Simulation summary

1. PrAsTe (space group Pnma): DFT (PBE) density 6.79 g/cm³, energy above competing phases -71 meV/atom
2. CsCoAuAs (space group P4/nmm): DFT (r2SCAN) density 7.69 g/cm³, energy above competing phases 118 meV/atom, cohesive energy 3.25 eV/atom, states at Fermi level 0.34 per eV per atom
3. Rb2LaNb2O7Cl (space group P4/mmm): DFT (r2SCAN) volume 18 Å³/atom [lab value: volume 17.33 Å³/atom (diffraction)]
4. PbF3 (space group R-3): DFT (r2SCAN) volume 18 Å³/atom
5. CeTiS₂ (space group P3̄m1, no. 164): DFT (PBE) shear modulus 57 GPa, Young's modulus 141 GPa
6. Ba₄La₂Ni₃O₁₀ (space group Fmmm, no. 69): r2SCAN+U density 6.33 g/cm³, energy above competing phases 64 meV/atom
7. Cs2MnBrCl4 (space group P4/mmm): r2SCAN+U+rVV10 density 3.30 g/cm³, energy above competing phases 53 meV/atom
8. ZnCr₂Se₂S₂ (space group F4̄3m, no. 216): DFT (r2SCAN) formation energy -1.0 eV/atom
9. LaMn₂B₆ (space group Immm, no. 71): DFT (r2SCAN) magnetic moment 0.0 μB/atom
10. β-Zn2V2O7 (space group C2/m): r2SCAN+rVV10 formation energy -2.2 eV/atom
11. CsCl-type thallium monofluoride: hybrid DFT (HSE06) formation energy -1.6 eV/atom [lab value: TlF (Pbcm): formation enthalpy -325 kJ/mol (298 K)]
12. MgBe₄CN₂ (space group R3̄m, no. 166): DFT (PBE) magnetic moment 0.0 μB/atom
13. MgFe₂As₂ (space group Pmma, no. 51): DFT (r2SCAN) density 5.02 g/cm³, energy above competing phases 74 meV/atom, cohesive energy 3.61 eV/atom
14. CoGaAl₂O₆ (space group R3, no. 146), no spin: r2SCAN+U formation energy -2.5 eV/atom
15. LaTaO4 (space group C2/c): hybrid DFT (HSE06) formation energy -3.2 eV/atom
16. Li₂Co(SO₄)F₂ (space group P1̄, no. 2): DFT (r2SCAN) calculated band gap 1.8 eV